Computed values

DFT (r2SCAN) run on RbTe [Pbam], Ca substituting for Rb, 1 in 16 finished: substitution energy = 0.11 eV
SevenNet-l3i5 (machine-learned potential) run on YPd2Sb [P63/mmc], neutral B interstitial, 32-atom cell, from the pure elements finished: formation energy = 1.10 eV
DFT-PBEsol run on vanadium aluminum iron nitride V6AlFeN2 [Amm2, orthorhombic] finished: calculated band gap = 0.00 eV
DFT (r2SCAN) run on MgCd3SeTe3 [R3m, rhombohedral], neutral cadmium interstitial (Cd_{i}), 32-atom cell, from the pure elements finished: formation energy = 2.19 eV
MACE-MPA-0 (machine-learned potential) run on HfZr2Se2Te4 [Cm, monoclinic] (remark: doubtful: it includes the strain energy of another functional's geometry) finished: formation energy = -1.03 eV per atom
hybrid DFT (HSE06) run on molybdenum phosphide Mo2P3 [P-6m2, hexagonal], neutral molybdenum vacancy defect (VMo), 35-atom cell finished: density of states within about 0.4 eV of the Fermi level = 0.221 states/eV per atom
DFT (LDA) run on hafnium zirconium titanium sulfide HfZr2TiS8 [P2, monoclinic], 2D sheet, 2 layers finished: calculated smallest direct gap = 0.660 eV
DFT (r2SCAN) run on manganese zinc oxide Mn2ZnO6 [P-31m, trigonal] finished: formation energy = -1.57 eV per atom
rVV10 run on 2H-chromium disulfide [P63/mmc, hexagonal], bismuth substituting for chromium (BiCr), 1 in 8 finished: largest spin moment on one atom = 1.204 μB
hybrid DFT (HSE06) run on Cd8Se7Te [Pm], neutral Se interstitial, 32-atom cell finished: largest shift of a host atom = 1.091 Å
DFT-PBEsol run on TiW2Mn intermetallic [F-43m, cubic], (110) surface plane, 8.6 Å film finished: mean distance to the nearest neighbour = 2.565 Å, distance between the film's outermost nuclei = 6.597 Å, shortest distance between two atoms = 2.505 Å
AM05 run on lutetium ruthenium oxide Lu6RuO12 [R-3, rhombohedral], neutral fluorine at an interstitial site (F_{i}), 38-atom cell finished: density of states within about 0.4 eV of the Fermi level = 0.255 states/eV per atom, spin polarisation near the Fermi level = 60.62 %, net spin moment of the cell = 5.027 μB, largest spin moment on one atom = 1.727 μB
HSEsol run on Ta2Co [I4/mcm], Na substituting for Ta, 1 in 16 finished: density of states within about 0.4 eV of the Fermi level = 0.619 states/eV per atom
MS-PBEl run on Hf3Ir2RhAl3 intermetallic [P-62m, hexagonal], (10-10) surface plane, 12.4 Å film (remark: doubtful: it includes the strain energy of another functional's geometry) finished: surface energy = 2.34 J/m²
PBEsol+SOC run on orthorhombic copper metagermanate (remark: not the ground state) finished: largest spin moment on one atom = 0.612 μB, largest orbital moment on one atom, in size = 0.057 μB
DFT-PBEsol run on cesium rhodium arsenide CsRh2As2 [I4/mmm, tetragonal] finished: density of states within about 0.2 eV of the Fermi level = 0.305 states/eV per atom
DFT-PBEsol run on ε-Ti2N [P42/mnm] finished: formation energy = -1.47 eV per atom [measured: formation enthalpy = -1.373 eV/atom (handbook value quoted as experimental)]
PBEsol+D3(BJ) run on Cd3Hg2SeTe4(100) surface [Imm2, orthorhombic], 4.6 Å film finished: ionization potential = 5.26 eV
PET-OMat-S (machine-learned potential) run on In3Ga5P2As6 [C2, monoclinic], neutral gallium vacancy defect (VGa) (site 1 of 4), 32-atom cell, from the pure elements finished: formation energy = 3.16 eV
DFT (r2SCAN) run on Ti6CN [P-31c, trigonal], neutral nitrogen vacancy defect (VN), 48-atom cell finished: mean outward shift of the defect site's first shell of neighbours = 0.010 Å, largest shift of a host atom = 0.027 Å
DFT (r2SCAN) run on gallium aluminum arsenide Ga2AlAs3 [R3, rhombohedral], cadmium substituting for aluminum (CdAl) (site 2 of 2), 1 in 4 finished: lattice constant a = 6.942 Å, lattice constant c = 19.98 Å, mean distance from the doped site to its 4 nearest neighbours = 2.596 Å, change in volume per atom = 1.590 %
LAK run on SiSSe [P21/c, monoclinic], 2D sheet, 1 layer finished: electron affinity = 2.97 eV
DFT (LDA) run on HfPtGa6 intermetallic [R-3m, rhombohedral], neutral platinum vacancy defect (VPt), 32-atom cell finished: density of states within about 0.4 eV of the Fermi level = 0.351 states/eV per atom
vdW-DF3-opt1 run on lanthanum scandium phosphide LaScP2, (11-20)-cut slab, about 12 Å thick (on the ordered crystal's own axes), with Y for the outermost La finished: work function = 4.15 eV